Q: What does DFT (LDA) give for ZnO (+1% uniaxial strain along [11-20])?
A: The min. optical phonon freq. at Γ (imag. as negative) is 86.93 cm-1.

Q: What does PBE0@PBE give for Pt2SnS3Se3 (P3m1, trigonal) (-0.75% uniaxial strain along [11-20])?
A: The computed electronic band gap is 1.60 eV.

In the lab, Ni16Mg6As7 (Fm-3m) shows a = 11.479 Å (single crystal, single-crystal X-ray diffraction).
Q: What does DFT-PBE give for Ni16Mg6As7 (Fm-3m, cubic)?
A: The unit-cell parameter a is 11.53 Å.

Q: What does DFT-PBEsol give for ordered Hf0.75Ti0.25Ge (Cmmm, orthorhombic)?
A: The calculated density is 9.685 g/cm3, the nearest-neighbor distance averaged over all atoms is 2.630 Å, the unit-cell parameter a is 7.504 Å, the b-axis lattice constant is 10.62 Å, the c lattice constant is 3.761 Å and the ⟨d⟩ from the Ge site to its 6 NNs is 2.656 Å.

As measured, unstrained Pd2Hf (MoSi2 type, I4/mmm) has a = 3.399, c = 8.658 Å.
Q: What does DFT-PBE give for C11b Pd2Hf (+0.8% biaxial strain in the (001) plane)?
A: The unit-cell parameter a is 3.455 Å, the c lattice constant is 8.705 Å, the calculated density is 12.50 g/cm3, the nearest-neighbor distance averaged over all atoms is 2.813 Å, the distance from palladium to the closest atom in its first coordination shell is 2.810 Å and the longest center-to-vertex distance in the Pd coordination polyhedron is 2.948 Å.

Q: What does DFT (LDA) give for CrVLi2O4 (C2/m, monoclinic) (+3% uniaxial strain along [001])?
A: The computed electronic band gap is 0.00 eV.

Task: estimate the DFT-PBE result for Fe3Mn (P4/mmm, tetragonal) (+2% biaxial strain in the (110) plane, other dimensions held).
Answer: net magnetic moment μ 1.91 μ_B/atom

Task: estimate the DFT-PBE result for ZrSrO2S (P4/mmm, tetragonal).
Answer: average volume per atom 18.2 Å³/atom

Task: estimate the PET-OMat-S (machine-learned potential) result for Ga3Ti2Hf3 (P63/mcm, hexagonal) (+0.8% biaxial strain in the (0001) plane).
Answer: E(ε) − E(0) 2.119 meV per atom and mean in-plane normal stress in the tension-positive convention 2.273 GPa

Q: What does MACE-MPA-0+D3(BJ) (machine-learned potential) give for ordered InSe0.875S0.125 (P3m1, trigonal) (+2.25% shear strain between [11-20] and [0001])?
A: The E(ε) − E(0) is 0.443 meV per atom and the τ_shear is 0.211 GPa.

Q: What does HSE06@PBE give for GeSi2N4 (Pm, monoclinic) (at 20 GPa)?
A: The computed electronic band gap is 5.71 eV.

Task: estimate the DFT-r2SCAN result for Sc2RhLi (Fm-3m, cubic).
Answer: C44 20.81 GPa, isotropic Poisson ratio (VRH) 0.361, longitudinal wave velocity of the polycrystalline aggregate 5.178 km/s, isotropic aggregate VS 2.416 km/s and Debye temperature from elastic constants 311.9 K